DFT results

Calculations on Ti4CoCu in P4/mmm (-0.5% biaxial strain in the (110) plane) with EAM (force field) (remark: doubtful: it relaxed to a cell whose proportions differ from the given one's by over 8%) yield an E_strain of 0.526 meV/atom and an average of the two in-plane principal stresses (tension taken as positive) of -1.095 GPa. Calculations on tetragonal Ni₃PtTa₈ in P422 with EAM (force field) yield an average volume per atom of 16.0 Å³ per atom. Calculations on tetragonal Ba₂MgMoO₆ in P4/mmm (P4/mmm ordered phase, 67% dissimilar pairs) with MN12-SX yield a calculated E_gap of 2.05 eV. In experiments on Ba2MgMoO6 (Fm-3m), the band gap is 2.7 eV (powder, diffuse reflectance). Calculations on monoclinic F₂OTi in C2/c with r²SCAN yield a ρ_calc of 3.266 g/cm3, a mean nearest-neighbor separation of 1.897 angstrom, a unit cell dimension a of 8.813 angstrom, a unit cell dimension b of 5.312 angstrom, a length of lattice vector c of 5.449 angstrom and a β angle of the conventional unit cell of 125.7 degrees. When F2OTi (cubic, Pm-3m) is measured, the density is 3.09 g/cm³ (X-ray diffraction). Calculations on tetragonal AgAlSe₄Ti in I4̄ with DFT-LDA yield an average volume per atom of 24.0 Å³ per atom. With GGA-PBEsol, we obtain for YAlO3 in Pnma (+1% biaxial strain in the (100) plane) an average volume per atom of 10.3 Å³ per atom. Measurements on unstrained YAlO3 (P63/mmc) find a volume of 12.34 Å³/atom (diffraction). Calculations on tetragonal OPb in P4/nmm with rev-vdW-DF2 yield an elastic stiffness constant C44 of 3.99 GPa and a Hill-averaged Poisson ratio of 0.298. With MACE-MPA-0 (machine-learned potential), we obtain for tetragonal AgHfPd in I4mm (remark: without LO-TO splitting) a maximum zone-center phonon frequency (no LO-TO splitting) of 176 cm^-1. With optB88-vdW, we obtain for La2PdAs2 in P63/mmc (+3% biaxial strain in the (0001) plane) a mean density of states in a window of roughly ±0.2 eV centred on EF of 0.115 states/eV per atom. Calculations on FePt2Ni in P4/mmm (+1.5% biaxial strain in the (001) plane, other dimensions held) with PBEsol+DMFT yield a largest screened d-shell local moment in the paramagnetic phase of 2.873 μ_B and a maximum instantaneous local moment of a d shell of 3.023 μ_B. Calculations on CoNi3Cu2 in P3m1 with N12 yield a total magnetic moment per atom of 0.50 μB/atom. Calculations on monoclinic S₂SeTeZn₄ in Pm with PET-OMAD-S (machine-learned potential) yield an average volume per atom of 22.1 Å³ per atom. Calculations on monoclinic RhSnTe in P2₁/c (under biaxial strain of -3% in the (010) plane) with HSE yield an average volume per atom of 21.2 Å³ per atom. With SevenNet-l3i5 (machine-learned potential), we obtain for tetragonal Hf₄Ni₃Zn in P4/mmm a ΔHf of -0.38 eV per atom. Calculations on hexagonal CrS in P6₃/mmc with PET-OMat-S (machine-learned potential) (remark: not the ground state) yield a Voigt–Reuss–Hill shear modulus of 47.54 GPa, a Hill-averaged Young's modulus of 115.7 GPa, an elastic stiffness constant C11 of 118.5 GPa, an elastic stiffness constant C12 of 29.82 GPa, an elastic stiffness constant C13 of 45.74 GPa and an elastic stiffness constant C33 of 139.3 GPa. Calculations on baddeleyite-type O₂Ti with GGA-PBEsol yield a calculated direct band gap of 2.262 eV. In the lab, O2Ti (anatase, I41/amd) shows a smallest direct gap of 3.98 eV (experiment quoted from earlier work). With vdW-DF, we obtain for tetragonal AlNi₆Te₂ in I4mm a mean density of states in a window of roughly ±0.2 eV centred on EF of 0.619 states/eV per atom. Calculations on rhombohedral C₂HfSi in R3m (uniaxial ε_[0001] = +2.25%, ε⊥ = 0) with r²SCAN yield an optical absorption threshold at 10 per micron of 2.014 eV, a reflectance (589 nm) of 35.27 %, an index of refraction n for 589 nm light of 3.826, a 589 nm extinction coefficient of 0.593, an index of refraction n for 193 nm light of 2.563 and a 193 nm extinction coefficient of 2.126. With HSE, we obtain for monoclinic As₄HfPt₄Zr₂ in Pm a calculated E_gap of 0.00 eV. Calculations on tetragonal MoO₆W in P4/nmm with PET-OMAD-S (machine-learned potential) yield an elastic stiffness constant C44 of 49.12 GPa, a Hill-averaged Poisson ratio of 0.260, a longitudinal acoustic velocity (polycrystalline average) of 6.667 km/s, a polycrystalline shear wave velocity of 3.799 km/s and a Debye temperature from elastic constants of 522.1 K. With r2SCAN+D3(BJ), we obtain for monoclinic CH₇N₇O₄ in Pc (under biaxial strain of -1% in the (001) plane) a unit cell dimension a of 3.354 angstrom, a unit cell dimension b of 7.207 angstrom, a length of lattice vector c of 13.96 angstrom, a ρ_calc of 1.788 g/cm3, a mean nearest-neighbor separation of 1.116 angstrom and a minimum distance from O to its nearest neighbors of 1.222 angstrom. As measured, CH7N7O4 (Pc) has a = 3.599 Å (single crystal, 293 K, single-crystal X-ray diffraction, on the paper's own axes). With GGA-PBEsol, we obtain for trigonal RuSn₄ in P3₁21 an elastic stiffness constant C33 of 163.8 GPa, an elastic stiffness constant C44 of 46.98 GPa, a Hill-averaged Poisson ratio of 0.309, a longitudinal acoustic velocity (polycrystalline average) of 4.016 km/s, a polycrystalline shear wave velocity of 2.112 km/s and a Debye temperature from elastic constants of 248.6 K. Calculations on trigonal HfO₆S₂ in P3̄m1 with r2SCAN+D3(BJ) yield an optical absorption threshold at 10 per micron of 5.451 eV, a reflectance (589 nm) of 9.077 %, an index of refraction n for 589 nm light of 1.862, a 589 nm extinction coefficient of 0.000, an index of refraction n for 193 nm light of 2.117 and a 193 nm extinction coefficient of 0.697. Calculations on rhombohedral NiO₆PtSr₂ in R3̄ with GGA-PBEsol yield a unit cell dimension a of 5.557 angstrom, a length of lattice vector c of 13.01 angstrom, a ρ_calc of 7.516 g/cm3 and a mean nearest-neighbor separation of 2.039 angstrom.